Simulation summary

hexagonal TaWCo6 (P-6m2) by EAM (force field) => volume 12.2 A^3/atom
trigonal Al5GaN6 (P31m) by PBE => volume 10.8 A^3/atom
hexagonal AlCu (P-6m2) by PET-MAD-S 1.6 (machine-learned potential) => volume 13.3 A^3/atom; vs observed: AlCu (C2/m): volume = 14.03 Å³/atom (diffraction)
orthorhombic TiSi3O8 (Immm) by PBEsol => volume 8.5 A^3/atom
SrCd2As2 (P-3m1) by SevenNet-l3i5 (machine-learned potential) => volume 26.6 A^3/atom
Ge2SiN4 (I-42d), -1.2% biaxial strain in the (001) plane by PET-OMat-S (machine-learned potential) => volume 10.9 A^3/atom
RbKCl2 (P4/mmm), -0.8% uniaxial strain along [001] by PET-OMAD-S (machine-learned potential) => volume 27.6 A^3/atom
LiZnSb (P4/nmm) by r²SCAN => volume 20.8 A^3/atom
YAl5N6 (P3m1), +1.5% biaxial strain in the (11-20) plane by PBE => volume 12.0 A^3/atom
monoclinic YNbO4 (P2_1), -1% (001) biaxial strain by PET-OMat-S (machine-learned potential) => volume 12.3 A^3/atom; vs observed: unstrained YNbO4 (C2/c): volume = 12.36 Å³/atom (diffraction)
SrZnSi3 (I4mm) by r²SCAN => volume 19.3 A^3/atom
orthorhombic KLaZr2O6 (Pmm2) by SevenNet-0 (machine-learned potential) => volume 14.8 A^3/atom
tetragonal KSrZrNbO6 (P4/nmm), +1.5% (001) biaxial strain by PBEsol => volume 13.8 A^3/atom
rhombohedral TaVCSi (R3m), at 10 GPa by PBE => volume 12.4 A^3/atom
La3LuO6 (Cm) by PBEsol => volume 15.1 A^3/atom
monoclinic Pt3Ge (C2/m) by MACE-MPA-0 (machine-learned potential) => volume 15.6 A^3/atom
Ge3Sn3N8 (P-6) by MACE-MPA-0 (machine-learned potential) => volume 14.7 A^3/atom
rhombohedral InGaO3 (R3c), +1.6% uniaxial deformation along [11-20] by PBEsol => volume 11.1 A^3/atom; vs observed: unstrained InGaO3 (P63/mmc): volume = 11.42 Å³/atom (diffraction)
PbCdSnTe4 (R3m), -1.5% uniaxial strain along [0001] by rev-vdW-DF2 => volume 31.4 A^3/atom
trigonal ordered Zr0.5Ti0.5S2 (P-3m1), +2.4% (0001) biaxial strain by MACE-MPA-0+D3(BJ) (machine-learned potential) => volume 21.3 A^3/atom
Li4ZrTiSi2O10 (P4mm), -2.4% biaxial strain in the (001) plane by rigid-ion Morse (force field) (remark: doubtful: it relaxed to a cell whose proportions differ from the given one's by over 8%) => volume 10.1 A^3/atom
rhombohedral MgNiFe4O8 (R3m) by rigid-ion Morse (force field) (remark: not the ground state) => volume 10.1 A^3/atom
orthorhombic Mn2GeO4 (P2_12_12_1) by PBE+U => volume 12.7 A^3/atom
trigonal CdZn2Se3 (P3m1) by Stillinger-Weber (force field) => volume 24.3 A^3/atom
monoclinic ordered ZrSe1.5Te0.5 (Cm) by LDA => volume 25.2 A^3/atom
trigonal Rb2PtC2 (P-3m1) by r²SCAN => volume 26.3 A^3/atom; vs observed: volume = 26.08 Å³/atom (diffraction)
tetragonal Ba2ZrSnO6 (P4/mmm) by AM05 => volume 14.5 A^3/atom
cubic WO3 (Pm-3m) by r2SCAN+SOC => volume 13.7 A^3/atom; vs observed: WO3 (P21/c): volume = 13.24 Å³/atom (diffraction)
Sr2ZrTiO6 (P4mm), at 4 GPa by PET-MAD-S 1.6 (machine-learned potential) => volume 12.9 A^3/atom
orthorhombic W4Mo3 (Fmm2), -1.5% (001) biaxial strain by PET-OMAD-S (machine-learned potential) => volume 15.3 A^3/atom
tetragonal Ba2ZrPbO6 (P4/mmm) by PBE => volume 15.7 A^3/atom
2H-SnS2 (P-3m1), -0.8% biaxial strain in the (0001) plane by r2SCAN+D3(BJ) => volume 22.7 A^3/atom